Computed values

PBEsol ΔSCF on r2SCAN+rVV10 geometries run on (101) face of alpha-cristobalite SiO2 carrying 4.9 hydroxyls per square nanometre as single silanols, N atom (in C8H20MoN3; bonded to C and Mo; accepting an H bond from O; one of 2 alike) of the adsorbed product of the step O-Mo(NtBu)2(NMe2)* + NH3 → O-Mo(NtBu)2(NH2)* + HNMe2 (earlier: Mo(NtBu)2(NMe2)2 binds at O-H and loses NMe2 as HNMe2), adsorbate coverage of 0.61 per nm² (remark: its lab check passed, but had no case like this; the product may have lower forms) finished: N 1s core-electron binding energy (CEBE) from the adsorbate-free substrate's vacuum level on a scale anchored to one measured line = 403.13 eV
PBEsol on HSE06 geometries run on Si4O5N2/Si(001) interface, N vacancy (charge 0; spin moment 1 μB; 1.0 Å into the amorphous Si4O5N2 from the interface; nearest its centre are O at 0.4 Å, Si at 1.7 Å and Si at 2.0 Å) in a stack (remark: atoms' shifts narrowly missed their lab check; one small model of the interface; atoms move off their sites) finished: initial-state O 1s BE with the defect minus that without it, for one atom 0.4 Å from the defect center = 0.09 eV, initial-state Si 2p BE with the defect minus that without it, for one atom 1.7 Å from the defect center = 0.24 eV, initial-state Si 2p BE with the defect minus that without it, for one atom 2.0 Å from the defect center = 0.07 eV, initial-state Si 2p BE with the defect minus that without it, for one atom 2.4 Å from the defect center = -1.06 eV, initial-state O 1s BE with the defect minus that without it, for one atom 2.6 Å from the defect center = 0.11 eV, initial-state O 1s BE with the defect minus that without it, for one atom 2.7 Å from the defect center = 0.24 eV
RPBE ΔSCF on r2SCAN+rVV10 geometries run on clean C54-TiSi2(001) slab, surface Ti atom (bonded to 7 Si, and to N of the adsorbate; 0.1 Å below the adsorbate-free surface's top heavy atom) beside intact adsorbed N2, adsorbate coverage of 0.64 per nm² (remark: its lab check passed, but had no case like this; the thin slab distorts; the surface is metastable, as it has a lower form; its calibration, in a metal, may not carry over; a bond of the surface opens) finished: binding energy Eb of the titanium 2p3/2 level with respect to the Fermi energy after calibration to one experimental line = 453.74 eV
ωB97X-D3(BJ) run on gaseous GaCl2(NEt2)⁻, doublet, anion of: dichloro(diethylamido)gallium finished: ZPE correction = 3.825 eV
r2SCAN ΔSCF run on amorphous InGaZnO4 of low density (5.53 g/cm³), Ga atom (neighbours O at 1.86, 1.91, 2.02 and 2.05 Å; H at 1.72 Å; nearest metal Zn at 2.63 Å; 1.72 Å from the defect) at an O vacancy holding one H (charge +1; as H on metal; the missing O was bonded to 1 Ga and 3 Zn; nearest metals Ga at 1.9 Å, Zn at 2.1 Å, Zn at 2.7 Å, Zn at 3.3 Å and Zn at 3.4 Å) (remark: not checked against measurements; a learned potential made the glass; without the cell's charged background, about 0.2 eV higher per unit of positive charge) finished: Ga 2p chemical shift in binding energy, referenced to the average of all Ga sites in the defect-free film = 0.28 eV
DFT-r2SCAN run on BaPdSi in P213 finished: lattice parameter along the a axis = 6.703 angstrom; vs experimental value: a = 6.662 Å
r2SCAN+rVV10//rev-vdW-DF2 run on surface reaction CH2OH* → CHOH* + H* on the Al-terminated γ-TiAl(110) surface (remark: the same calculation in rev-vdW-DF2 missed its lab check; the slab's lower magnetic state isn't used) finished: forward barrier Ea,fwd, referenced to the adsorbed reactant = 0.93 eV
LC-ωPBE-D3(BJ)/SMD//B3LYP-D4 run on aqueous B(OH)2-OB(OH)2 + OH⁻ reaction (B–O cleavage, B2O3 cluster model), 3 added explicit waters, c(etchant) = 1 mol/L, along the associative path (remark: this method missed its lab check; the change with temperature is unreliable) finished: common logarithm of the transition-state theory (TST) rate per bond per second in 1 molar etchant at 80 °C = 5.8
scalar-relativistic CCSD(T) run on free pair of neutral argon and bromine atoms, lowest-energy state found, zero impact parameter, as a function of c.m. collision energy (remark: not checked against measurements) finished: minimum approach distance at an energy of 1000 eV = 0.532 angstrom
ωB97X-D3(BJ) run on gaseous PCl2Br⁺, doublet, cation of: bromodichlorophosphine finished: phosphorus–chlorine distance (centre to ligand) = 1.945 angstrom, r(P-Br) = 2.106 angstrom, ∠Br–P–Cl = 112 degrees, angle Cl-P-Cl = 111 degrees
r2SCAN+rVV10 run on bare Ru(0001) slab, (cyclopentadienyl)tris(dimethylamido)hafnium adsorbed on a full inhibitor layer of 1,3-dimethylimidazol-2-ylidene (bound by IMe → C5H7N2* + ½ H2; 3.8 per nm²), 1.57 nm² periodic slab model finished: shortest H(molecule)–H(inhibitor) distance = 2.10 angstrom, vertical position of the precursor's Hf atom relative to the topmost non-hydrogen atom of the unperturbed layer, positive above = 4.0 angstrom, Q_Bader(adsorbate) = -0.02 e
r2SCAN molecular dynamics run on Si3N4, recoiling N atom, β-Si3N4 structure, off the threefold axes, bonded to 3 Si, 182-atom cell at 0 K, kicked about 3° off [10-10], 74° from pointing at a bonded neighbour, on a line that passes 0.2 Å from the N atom 4.2 Å ahead, one trajectory after a recoil of 20.6 eV finished: potential energy relative to the perfect crystal at 27.27 fs = 17.35 eV, potential energy relative to the perfect crystal at 40.74 fs = 16.40 eV, potential energy relative to the perfect crystal at 58.43 fs = 16.02 eV, potential energy relative to the perfect crystal at 88.77 fs = 14.97 eV, potential energy relative to the perfect crystal at 130.16 fs = 14.26 eV, potential energy relative to the perfect crystal at 196.63 fs = 13.86 eV